Computed values

| compound | symmetry | case | functional | remark | result | lab value |
|---|---|---|---|---|---|---|
| Na2ThF6 | #189 | - | DFT (r2SCAN) | - | density 5.560 g/cc; mean nearest-neighbour (NN) spacing 2.266 Å; a-axis lattice constant 5.947 Å; c-axis lattice parameter 3.822 Å; average Na-site bond length (9 nearest neighbors) 2.528 Å | - |
| MoSSe | #156 | - | PBE+D3(BJ) | - | density 6.213 g/cc; mean nearest-neighbour (NN) spacing 2.454 Å; a-axis lattice constant 3.211 Å; c-axis lattice parameter 24.78 Å; average Mo-site bond length (6 nearest neighbors) 2.464 Å | MoSSe (P3m1): a = 3.25 Å (film, 1 layer, 13 K, STM height profile) |
| In2CuSn | #11 | - | DFT-PBEsol | - | density 7.915 g/cc; mean nearest-neighbour (NN) spacing 2.752 Å; a-axis lattice constant 5.284 Å; cell parameter along the b axis 4.025 Å; c-axis lattice parameter 8.289 Å; conventional unit-cell parameter β 101.4 degrees | - |
| GaP | #187 | - | rev-vdW-DF2 | - | density 3.588 g/cc; mean nearest-neighbour (NN) spacing 2.265 Å; a-axis lattice constant 3.922 Å; c-axis lattice parameter 6.995 Å; average Ga-site bond length (3 nearest neighbors) 2.265 Å | GaP (zincblende, F-43m): density 4.13 g/cm³ (300 K) |
| antifluorite Li2S | - | (001) plane strained biaxially by -1% | DFT-PBEsol | - | density 1.713 g/cc; mean nearest-neighbour (NN) spacing 2.436 Å; shortest S–neighbor distance in the first coordination shell 2.436 Å; longest center-to-vertex distance in the S coordination polyhedron 2.436 Å; strain along the (001) plane normal 0.481 % | unstrained Li2S (Fm-3m): density 1.66 g/cm³ |
| rock-salt InP | Fm-3m | - | DFT-PBE | - | density 5.703 g/cc; mean nearest-neighbour (NN) spacing 2.769 Å; a-axis lattice constant 5.537 Å; shortest In–X distance (X any atom) 2.769 Å | InP (F-43m): density 4.79 g/cm³ (theoretical density) |
| Ti3Bi | P63/mmc | - | DFT-PBEsol | - | density 8.137 g/cc; mean nearest-neighbour (NN) spacing 2.849 Å; a-axis lattice constant 5.909 Å; c-axis lattice parameter 4.759 Å; average Bi-site bond length (12 nearest neighbors) 2.966 Å | - |
| W6PtAl | #200 | (001) plane strained biaxially by +1% | DFT-PBE | - | density 17.12 g/cc; mean nearest-neighbour (NN) spacing 2.567 Å; shortest W–neighbor distance in the first coordination shell 2.465 Å; longest center-to-vertex distance in the W coordination polyhedron 3.099 Å; strain along the (001) plane normal -0.479 % | - |
| HfV4N5 | #71 | - | DFT-PBEsol | - | density 8.205 g/cc; mean nearest-neighbour (NN) spacing 2.028 Å; a-axis lattice constant 2.959 Å; cell parameter along the b axis 4.172 Å; c-axis lattice parameter 14.83 Å; average V-site bond length (6 nearest neighbors) 2.082 Å | - |
| ZnHfF6 | #225 | (110) plane strained biaxially by -3.6% | DFT-PBE | - | density 4.573 g/cc; mean nearest-neighbour (NN) spacing 1.980 Å; shortest Zn–neighbor distance in the first coordination shell 1.934 Å; longest center-to-vertex distance in the Zn coordination polyhedron 2.064 Å; strain along the (110) plane normal 3.879 % | - |
| NbMo3 | #12 | chemically ordered, Immm | DFT-PBEsol | - | density 10.00 g/cc; mean nearest-neighbour (NN) spacing 2.722 Å | - |
| Nb5ZrN6 | #164 | - | DFT-PBE | - | density 8.055 g/cc; mean nearest-neighbour (NN) spacing 2.215 Å; a-axis lattice constant 3.150 Å; c-axis lattice parameter 15.35 Å; average Nb-site bond length (6 nearest neighbors) 2.215 Å | - |
| ordered Al0.5In0.5Co3N | #123 | - | DFT-PBEsol | - | density 8.333 g/cc; mean nearest-neighbour (NN) spacing 2.016 Å; a-axis lattice constant 3.730 Å; c-axis lattice parameter 7.496 Å; average Al-site bond length (12 nearest neighbors) 2.584 Å | - |
| LaBi2AlO6 | #146 | - | DFT-PBE | - | density 7.635 g/cc; mean nearest-neighbour (NN) spacing 2.090 Å; a-axis lattice constant 5.886 Å; c-axis lattice parameter 14.78 Å; average Al-site bond length (6 nearest neighbors) 1.990 Å | - |
| GeHf2N4 | Pm | - | DFT-PBEsol | - | density 7.850 g/cc; mean nearest-neighbour (NN) spacing 1.944 Å; a-axis lattice constant 8.075 Å; cell parameter along the b axis 3.353 Å; c-axis lattice parameter 8.509 Å; conventional unit-cell parameter β 116.9 degrees | - |
| Sr2HfNbO6 | #123 | - | DFT-PBE | - | density 6.532 g/cc; mean nearest-neighbour (NN) spacing 2.213 Å; a-axis lattice constant 4.097 Å; c-axis lattice parameter 8.221 Å; average Sr-site bond length (12 nearest neighbors) 2.900 Å | - |
| AlNb2Mo3Co7 | #160 | - | DFT-PBEsol | - | density 9.302 g/cc; mean nearest-neighbour (NN) spacing 2.443 Å; a-axis lattice constant 4.733 Å; c-axis lattice parameter 25.20 Å; average Al-site bond length (16 nearest neighbors) 2.764 Å | - |
| SrZrO3 | #74 | - | DFT-PBE | - | density 5.317 g/cc; mean nearest-neighbour (NN) spacing 2.191 Å; a-axis lattice constant 5.865 Å; cell parameter along the b axis 8.232 Å; c-axis lattice parameter 5.870 Å; average Zr-site bond length (6 nearest neighbors) 2.110 Å | SrZrO3 (Pnma): density 5.45 g/cm³ |
| Sr2FeO3Cl | #129 | AFM stacking of FM (100) layers | DFT-PBEsol | - | density 4.856 g/cc; mean nearest-neighbour (NN) spacing 2.243 Å | - |
| BaMgCd4Sb4 | #10 | - | DFT-PBE | - | density 5.990 g/cc; mean nearest-neighbour (NN) spacing 2.980 Å; a-axis lattice constant 7.881 Å; cell parameter along the b axis 4.766 Å; c-axis lattice parameter 8.108 Å; conventional unit-cell parameter β 90.94 degrees | - |
| TlCl | #63 | - | rev-vdW-DF2 | - | density 6.522 g/cc; mean nearest-neighbour (NN) spacing 3.009 Å; a-axis lattice constant 4.206 Å; cell parameter along the b axis 12.06 Å; c-axis lattice parameter 4.816 Å; average Tl-site bond length (5 nearest neighbors) 3.167 Å | TlCl (Pm-3m): density 7004 kg/m³ (303 K) |
| K2AgF4 | #65 | - | DFT-PBE | - | density 3.149 g/cc; mean nearest-neighbour (NN) spacing 2.310 Å; a-axis lattice constant 6.331 Å; cell parameter along the b axis 11.42 Å; c-axis lattice parameter 3.822 Å; average K-site bond length (4 nearest neighbors) 2.562 Å | - |
| BiOCl | #62 | - | PBE+D3(BJ) | - | density 7.437 g/cc; mean nearest-neighbour (NN) spacing 2.445 Å; a-axis lattice constant 7.139 Å; cell parameter along the b axis 3.832 Å; c-axis lattice parameter 8.502 Å; average O-site bond length (3 nearest neighbors) 2.248 Å | BiOCl (tetragonal, E0_1 type, P4/nmm): density 7.717 g/cm³ |
| CoAgAl2 | #123 | AFM stacking of FM (100) layers | DFT-PBEsol | - | density 6.742 g/cc; mean nearest-neighbour (NN) spacing 2.540 Å | - |
| NiCuAl | P3m1 | - | DFT-PBEsol | - | density 6.871 g/cc; mean nearest-neighbour (NN) spacing 2.458 Å; a-axis lattice constant 2.644 Å; c-axis lattice parameter 5.956 Å; average Ni-site bond length (12 nearest neighbors) 2.558 Å | - |
| Pb2CuIn | #123 | - | DFT-PBEsol | - | density 10.25 g/cc; mean nearest-neighbour (NN) spacing 3.191 Å; a-axis lattice constant 4.741 Å; c-axis lattice parameter 4.273 Å; average Pb-site bond length (12 nearest neighbors) 3.245 Å | - |
| B2 AgSc | - | - | DFT-PBE | - | density 6.267 g/cc; mean nearest-neighbour (NN) spacing 2.974 Å; a-axis lattice constant 3.434 Å; average Sc-site bond length (8 nearest neighbors) 2.974 Å | a = 3.412 Å (CsCl type, 298 K) |
| Li2H6SeSO10 | #1 | - | DFT-PBEsol | doubtful | density 2.450 g/cc; a-axis lattice constant 5.362 Å; cell parameter along the b axis 5.461 Å | - |
| TaSiC2 | #6 | - | DFT-PBE | - | density 7.798 g/cc; mean nearest-neighbour (NN) spacing 1.953 Å; a-axis lattice constant 5.692 Å; cell parameter along the b axis 3.219 Å; c-axis lattice parameter 13.54 Å; conventional unit-cell parameter β 90.97 degrees | - |
| GeS | #160 | - | DFT-PBEsol | - | density 4.527 g/cc; mean nearest-neighbour (NN) spacing 2.560 Å; a-axis lattice constant 3.757 Å; c-axis lattice parameter 9.422 Å; average S-site bond length (6 nearest neighbors) 2.684 Å | GeS (amorphous): density 3.31 g/cm³ (red-brown form, specific gravity) |
| Ni2AlO4 | #227 | - | DFT-PBEsol | - | density 5.266 g/cc; mean nearest-neighbour (NN) spacing 1.857 Å; a-axis lattice constant 8.070 Å; average Ni-site bond length (6 nearest neighbors) 1.984 Å | - |
| Sn4C3Ge | #156 | - | rev-vdW-DF2 | - | density 6.378 g/cc; mean nearest-neighbour (NN) spacing 2.261 Å; a-axis lattice constant 3.709 Å; c-axis lattice parameter 12.75 Å; mean radius of the first coordination shell around the tin site 2.240 Å | - |